{"compound": "TiSc4N5", "space_group": "No. 87", "system": "double counting: following, bands: r2scan, kelvin: 600, wavelength: 633", "method": "r2SCAN+DMFT at 600 K with no U on the anions", "band gap in the paramagnetic state (DMFT optics) [eV]": 0.0, "DMFT reflectance at 633 nm [%]": 14, "optical absorption coefficient α at λ = 633 nm (DMFT) [per μm]": 6.3, "DMFT optical spectral weight below 0.5 eV relative to band theory [%]": 102, "DMFT solar absorptance of a flat metal surface [%]": 61, "visible light transmittance of a 10 nm film (DMFT) [%]": 74}
{"compound": "Mn5FeAs4", "space_group": "C2/m", "system": "double counting: fixed, bands: r2scan, kelvin: 600, wavelength: 5000", "method": "r2SCAN+DMFT at 600 K with no U on the anions and a fixed double counting", "band gap in the paramagnetic state (DMFT optics) [eV]": 0.0, "DMFT reflectance at 5000 nm [%]": 78, "optical absorption coefficient α at λ = 5000 nm (DMFT) [per μm]": 20.1, "DMFT optical spectral weight below 0.5 eV relative to band theory [%]": 84, "solar-weighted absorptance of a smooth, flat surface from dynamical mean-field theory [%]": 45, "DMFT-calculated visible light transmission (VLT) through a 10 nm metal layer [%]": 26}
{"compound": "hematite (Fe2O3)", "system": "u: 5.0, double counting: following, bands: pbesol, kelvin: 600, wavelength: 633", "method": "PBEsol+DMFT at 600 K with U = 5 eV and no U on the anions", "band gap in the paramagnetic state (DMFT optics) [eV]": 2.0, "DMFT reflectance at 633 nm [%]": 19, "optical absorption coefficient α at λ = 633 nm (DMFT) [per μm]": 0.0, "DMFT absorption onset (α = 5 μm⁻¹) in the insulating state [eV]": 2.1, "fraction of incident solar energy absorbed by the 200 nm insulating layer in DMFT [%]": 31, "measured": "Fe2O3 (hematite (corundum type), R-3c): band gap = 2.0 eV (literature experiment)"}
{"compound": "SrYTi2O6", "space_group": "Pmn21", "system": "double counting: following, bands: r2scan, kelvin: 600, wavelength: 5000", "method": "r2SCAN+DMFT at 600 K with no U on the anions", "band gap in the paramagnetic state (DMFT optics) [eV]": 0.0, "DMFT reflectance at 5000 nm [%]": 88, "optical absorption coefficient α at λ = 5000 nm (DMFT) [per μm]": 20.5, "DMFT optical spectral weight below 0.5 eV relative to band theory [%]": 73, "solar-weighted absorptance of a smooth, flat surface from dynamical mean-field theory [%]": 82, "DMFT-calculated visible light transmission (VLT) through a 10 nm metal layer [%]": 92}
{"compound": "Fe4Ba3Li2As6", "space_group": "No. 69", "system": "double counting: fixed, bands: r2scan, kelvin: 600, wavelength: 5000", "method": "r2SCAN+DMFT at 600 K with no U on the anions and a fixed double counting", "band gap in the paramagnetic state (DMFT optics) [eV]": 0.0, "DMFT reflectance at 5000 nm [%]": 71, "optical absorption coefficient α at λ = 5000 nm (DMFT) [per μm]": 15.2, "DMFT optical spectral weight below 0.5 eV relative to band theory [%]": 109, "solar-weighted absorptance of a smooth, flat surface from dynamical mean-field theory [%]": 59, "DMFT-calculated visible light transmission (VLT) through a 10 nm metal layer [%]": 47}
{"compound": "MnV2N3", "space_group": "Cmcm", "system": "double counting: following, bands: r2scan, kelvin: 600, wavelength: 5000", "method": "r2SCAN+DMFT at 600 K with no U on the anions", "band gap in the paramagnetic state (DMFT optics) [eV]": 0.0, "DMFT reflectance at 5000 nm [%]": 67, "optical absorption coefficient α at λ = 5000 nm (DMFT) [per μm]": 12.2, "DMFT optical spectral weight below 0.5 eV relative to band theory [%]": 38, "solar-weighted absorptance of a smooth, flat surface from dynamical mean-field theory [%]": 48, "DMFT-calculated visible light transmission (VLT) through a 10 nm metal layer [%]": 21}
{"compound": "Ti4LaSr3N8", "space_group": "No. 99", "system": "double counting: following, bands: r2scan, kelvin: 600, wavelength: 5000", "method": "r2SCAN+DMFT at 600 K with no U on the anions", "band gap in the paramagnetic state (DMFT optics) [eV]": 0.0, "DMFT reflectance at 5000 nm [%]": 92, "optical absorption coefficient α at λ = 5000 nm (DMFT) [per μm]": 25.7, "DMFT optical spectral weight below 0.5 eV relative to band theory [%]": 98, "solar-weighted absorptance of a smooth, flat surface from dynamical mean-field theory [%]": 74, "DMFT-calculated visible light transmission (VLT) through a 10 nm metal layer [%]": 75}
{"compound": "spinel Ni2MgO4", "system": "double counting: following, bands: r2scan, kelvin: 600, wavelength: 5000", "method": "r2SCAN+DMFT at 600 K with no U on the anions", "band gap in the paramagnetic state (DMFT optics) [eV]": 0.0, "DMFT reflectance at 5000 nm [%]": 80, "optical absorption coefficient α at λ = 5000 nm (DMFT) [per μm]": 19.9, "DMFT optical spectral weight below 0.5 eV relative to band theory [%]": 50, "solar-weighted absorptance of a smooth, flat surface from dynamical mean-field theory [%]": 71, "DMFT-calculated visible light transmission (VLT) through a 10 nm metal layer [%]": 54}
{"compound": "Mn5Zn6Ge2SiN14", "space_group": "No. 1", "system": "double counting: fixed, bands: r2scan, kelvin: 600, wavelength: 5000", "method": "r2SCAN+DMFT at 600 K with no U on the anions and a fixed double counting", "band gap in the paramagnetic state (DMFT optics) [eV]": 0.0, "DMFT reflectance at 5000 nm [%]": 73, "optical absorption coefficient α at λ = 5000 nm (DMFT) [per μm]": 15.9, "DMFT optical spectral weight below 0.5 eV relative to band theory [%]": 93, "solar-weighted absorptance of a smooth, flat surface from dynamical mean-field theory [%]": 66, "DMFT-calculated visible light transmission (VLT) through a 10 nm metal layer [%]": 54}
{"compound": "FeMn3Y2", "space_group": "No. 166", "system": "double counting: fixed, bands: r2scan, kelvin: 600, wavelength: 5000", "method": "r2SCAN+DMFT at 600 K with a fixed double counting", "band gap in the paramagnetic state (DMFT optics) [eV]": 0.0, "DMFT reflectance at 5000 nm [%]": 83, "optical absorption coefficient α at λ = 5000 nm (DMFT) [per μm]": 26.3, "DMFT optical spectral weight below 0.5 eV relative to band theory [%]": 90, "solar-weighted absorptance of a smooth, flat surface from dynamical mean-field theory [%]": 38, "DMFT-calculated visible light transmission (VLT) through a 10 nm metal layer [%]": 23}
{"compound": "Ti4Si2N7", "space_group": "No. 164", "system": "double counting: fixed, kelvin: 600, wavelength: 555", "method": "r2SCAN+DMFT at 600 K with no U on the anions and a fixed double counting", "band gap in the paramagnetic state (DMFT optics) [eV]": 0.0, "DMFT optical spectral weight below 0.5 eV relative to band theory [%]": 91}
{"compound": "Fe3Ta2HfSb3", "space_group": "No. 44", "system": "double counting: fixed, bands: r2scan, kelvin: 600, wavelength: 5000", "method": "r2SCAN+DMFT at 600 K with no U on the anions and a fixed double counting", "band gap in the paramagnetic state (DMFT optics) [eV]": 0.0, "DMFT reflectance at 5000 nm [%]": 85, "optical absorption coefficient α at λ = 5000 nm (DMFT) [per μm]": 19.9, "DMFT optical spectral weight below 0.5 eV relative to band theory [%]": 82, "solar-weighted absorptance of a smooth, flat surface from dynamical mean-field theory [%]": 54, "DMFT-calculated visible light transmission (VLT) through a 10 nm metal layer [%]": 14}